With DFT-HSE06, we obtain for ZrVMo2N4 in #2 (remark: doubtful: it includes the strain energy of another functional's geometry) an E_form of -0.81 eV atom⁻¹. With DFT-PBEsol, we obtain for InAl4As4Sb in I-4m2 (at 8 GPa) a mean atomic volume of 22.7 Å³/atom. Calculations on TiIrCo4 in #216 with vdW-DF yield a magnetic moment per atom of 0.95 μ_B/atom. With DFT-r2SCAN, we obtain for ZrNb3Si2 in Fmm2 (-1% biaxial strain in the (010) plane) an a of 5.103 Å, a length of lattice vector b of 9.029 Å, a cell length c of 8.705 Å, a D_calc of 7.057 g/cm3, an average nearest-neighbor distance of 2.631 Å and a shortest bond length from Nb to its first coordination sphere of 2.639 Å. With SCAN, we obtain for TlTaF8 in Amm2 an effective mass of electrons of 0.48 m_e. With DFT-PBEsol, we obtain for Nb2Co2GaBi in #122 (remark: doubtful: two programs disagree under PBEsol) an effective mass of electrons of 0.44 m_e. With WC, we obtain for Sc2Co2Zn in #71 a N(E) within ~0.2 eV of EF of 0.737 states/eV per atom. With DFT-PBEsol, we obtain for In3Se2S in #71 a N(E) within ~0.2 eV of EF of 0.446 states/eV per atom. With DFT-r2SCAN, we obtain for PdNi2In in P4/mmm (+1% biaxial strain in the (001) plane) a theoretical energy gap of 0.00 eV. With DFT-PBEsol, we obtain for PtPdSb4 in #166 a N(E) within ~0.4 eV of EF of 0.338 states/eV per atom and a relative energy vs. P4/mmm ordering of 0.721 meV per atom. With HSE06+D3, we obtain for thiourea phase I (CH4N2S) (at a pressure of 4 GPa) a theoretical lowest direct bandgap of 4.331 eV. Calculations on VIr3Ga2 in #123 (at a pressure of 5 GPa) with SevenNet-l3i5 (machine-learned potential) yield an elastic modulus C44 of 35.10 GPa, a Poisson's ratio from the Hill-averaged bulk and shear moduli of 0.415, an aggregate compressional wave velocity VP of 4.594 km/s, a transverse wave speed cT in a polycrystalline solid of 1.753 km/s and an elastic Debye temperature θD of 245.2 K. With MACE-MPA-0 (machine-learned potential), we obtain for Ca2VO4 in #139 a mean atomic volume of 12.4 Å³/atom. With TASK, we obtain for Pt4CoCuAl6 in #139 ((001)-plane biaxial strain: +1%, cell clamped out of plane) a N(E) within ~0.4 eV of EF of 0.311 states/eV per atom. With SevenNet-l3i5 (machine-learned potential), we obtain for Ag2HfSeO6 in #146 (remark: without LO-TO splitting) a highest optical phonon frequency at Γ of 645 cm-1. With DFT-PBEsol, we obtain for Sr2CaBi2 in #36 (+1% isotropic strain within the (001) plane) a mean atomic volume of 36.7 Å³/atom. With HISS, we obtain for TiTe in #187 a theoretical energy gap of 0.00 eV. Calculations on α-Ta2C in #164 (-1.5% isotropic strain within the (10-10) plane) with DFT-PBEsol yield a N(E) within ~0.2 eV of EF of 0.248 states/eV per atom, a total energy per atom referenced to zero strain of 10.83 meV per atom and an average of the two in-plane principal stresses (tension taken as positive) of -8.493 GPa. With DFT-PBEsol, we obtain for InHfTi2N4 in P2/m a N(E) within ~0.2 eV of EF of 0.464 states/eV per atom. Calculations on Cu3AsTe4 in #121 (+1.5% shear, axes [110] and [001]) with BEEF-vdW yield a theoretical energy gap of 0.00 eV. Calculations on RbNaMnH6 in F-43m (on the lattice of KNaMnH6) with TASK (remark: doubtful) yield a reciprocal of the direction-averaged inverse hole effective mass of 3.224 m_e. With MS-PBEl, we obtain for Ir3Al in #140 (at a pressure of 15 GPa) an optical reflectance for 589 nm light of 56.75 %, a n(589 nm) of 3.930, an extinction coefficient at 589 nm of 3.470, a n(193 nm) of 1.621 and an extinction coefficient at 193 nm of 2.008. With DFT (LDA), we obtain for PbSnZnSe3 in #44 a N(E) within ~0.2 eV of EF of 0.091 states/eV per atom. With DFT-HSE06, we obtain for Ag2MnCl4 in #82 a theoretical energy gap of 3.63 eV. With PBEsol+DMFT, we obtain for Ca4Mn3Zn in #25 a largest paramagnetic-state d-shell local moment at long times of 3.824 Bohr magnetons and a largest equal-time local magnetic moment of any d shell of 3.870 Bohr magnetons. Calculations on TlIrS2 in P63/mmc with DFT-PBEsol (remark: without LO-TO splitting) yield a highest optical phonon frequency at Γ of 331 cm-1. With HISS, we obtain for Na2Al2As3 in P21/c (-1.2% biaxial strain in the (010) plane) a theoretical lowest direct bandgap of 2.193 eV. As measured, Bi2Te3 (rhombohedral tetradymite, R-3m) at ambient pressure has a band gap of 0.15 eV (spectroscopy). Calculations on Bi2Te3 in #12 (at a pressure of 2 GPa) with r²SCAN+D3(BJ) yield a theoretical energy gap of 0.00 eV. Calculations on V3Te4 in #12 with BEEF-vdW yield a magnetic moment per atom of 0.30 μ_B/atom. In the lab, C12H12S4 (P21/c) at ambient pressure shows a volume of 10.66 Å³/atom (296 K, diffraction). Calculations on C12H12S4 in #14 (at a pressure of 1 GPa) with DFT (LDA) yield a mean atomic volume of 8.8 Å³/atom. Calculations on Sn9Ge3Si8 in #5 with DFT-r2SCAN yield an E_form of 0.13 eV atom⁻¹. Calculations on CaAuIn3 in #107 with DFT-r2SCAN yield a mean atomic volume of 25.2 Å³/atom.